Within HSE06+D3, AlLiKRbAs2 in C2/m is found to have an enthalpy of formation of -0.78 eV/atom.
Zr31PbO64 in P-42m was studied in DFT (r2SCAN), where its enthalpy of formation equals -3.63 eV/atom.
Within hybrid DFT (HSE06), Bi3Sr3Ba4KTe3 in R3 is found to have a theoretical minimum direct band gap of 1.77 eV and a bandgap calculated with spin–orbit coupling (SOC) of 1.30 eV.
When SnS2 (P-3m1) is measured, the smallest direct gap is 2.88 eV (optical measurement). 4H-tin disulfide was studied in hybrid DFT (HSE06), where its theoretical minimum direct band gap equals 2.39 eV.